Computed values

1. Zn₂Pb₃S₂Te₃ (Cm): GGA-PBEsol lattice constant a 16.68 Å, lattice constant b 4.089 Å, lattice constant c 10.73 Å, density 6.735 g/cm³, mean distance to the nearest neighbour 2.627 Å, β of the conventional cell 126.0 °
2. As₂O₃ (R3m): HSE06+D3 lattice constant a 5.298 Å, lattice constant c 11.39 Å, density 3.560 g/cm³, mean distance to the nearest neighbour 1.795 Å [experimental value: As2O3 (arsenolite, Fd-3m): density = 3.89 g/cm³ (molecular As4O6 form)]
3. Co₃NbSi₄ (R3): r²SCAN lattice constant a 6.407 Å, lattice constant c 8.231 Å, density 6.504 g/cm³, mean distance to the nearest neighbour 2.317 Å
4. Si₇C (I4̄2m), under 10 GPa: r²SCAN lattice constant a 5.048 Å, lattice constant c 9.995 Å, density 2.720 g/cm³, mean distance to the nearest neighbour 2.044 Å, shortest distance from Si to its first shell of neighbours 1.897 Å, longest distance from Si to its first shell of neighbours 2.338 Å
5. NO₂ (P1̄): HSE06+D3 (remark: doubtful: two programs disagree under rVV10) lattice constant a 4.054 Å, lattice constant c 5.216 Å
6. NaLa2TaO6 (R3): r²SCAN lattice constant a 5.850 Å, lattice constant c 14.22 Å, density 6.828 g/cm³, mean distance to the nearest neighbour 2.095 Å, mean distance from O to its nearest neighbour 1.993 Å
7. MgPb2S3 (Immm): r²SCAN lattice constant a 3.969 Å, lattice constant b 5.823 Å, lattice constant c 12.34 Å, density 6.228 g/cm³, mean distance to the nearest neighbour 2.751 Å
8. CuNiIrBa (R3m): r²SCAN lattice constant a 4.237 Å, lattice constant c 16.20 Å, density 8.940 g/cm³, mean distance to the nearest neighbour 2.582 Å
9. AlInSc₂N₄ (R3̄m), biaxial ε_∥ = -0.75%, (0001) plane: r²SCAN lattice constant a 3.131 Å, lattice constant c 30.66 Å, density 5.506 g/cm³, mean distance to the nearest neighbour 2.190 Å, shortest distance from N to its first shell of neighbours 2.128 Å, longest distance from N to its first shell of neighbours 2.283 Å
10. Pd₅Ti₃ (P4/mmm): r²SCAN lattice constant a 3.276 Å, lattice constant c 11.45 Å, density 9.134 g/cm³, mean distance to the nearest neighbour 2.661 Å, shortest distance from Ti to its first shell of neighbours 2.611 Å, longest distance from Ti to its first shell of neighbours 3.276 Å [experimental value: a = 3.263, c = 11.436 Å (tetragonal tP8)]
11. YZn2Ga (Amm2): r²SCAN lattice constant a 6.505 Å, lattice constant b 4.395 Å, lattice constant c 10.18 Å, density 6.606 g/cm³, mean distance to the nearest neighbour 2.664 Å
12. wurtzite BeS, biaxial ε_∥ = -1.5%, (112̄0) plane: r²SCAN lattice constant a 3.405 Å, lattice constant c 5.581 Å, density 2.407 g/cm³, mean distance to the nearest neighbour 2.087 Å, shortest distance from Be to its first shell of neighbours 2.087 Å, longest distance from Be to its first shell of neighbours 2.102 Å [experimental value: unstrained BeS (ZnS type, F-43m): density = 2.36 g/cm³]
13. L12 Ir₃Ti (Pm3̄m): r²SCAN lattice constant a 3.857 Å, density 18.07 g/cm³, mean distance to the nearest neighbour 2.728 Å [experimental value: a = 3.858 Å (diffraction)]
14. Al₄InP₅ (R3m), biaxial ε_∥ = +1%, (0001) plane: r²SCAN lattice constant a 3.967 Å, lattice constant c 47.95 Å, density 2.879 g/cm³, mean distance to the nearest neighbour 2.383 Å, shortest distance from In to its first shell of neighbours 2.491 Å, longest distance from In to its first shell of neighbours 2.554 Å
15. SnNb₂Ti (Ama2): r²SCAN lattice constant a 5.237 Å, lattice constant b 7.460 Å, lattice constant c 7.534 Å, density 7.952 g/cm³, mean distance to the nearest neighbour 2.693 Å
16. CoV₃Hf₂ (R3̄m): r²SCAN lattice constant a 5.096 Å, lattice constant c 12.35 Å, density 10.20 g/cm³, mean distance to the nearest neighbour 2.673 Å, shortest distance from V to its first shell of neighbours 2.530 Å, longest distance from V to its first shell of neighbours 2.548 Å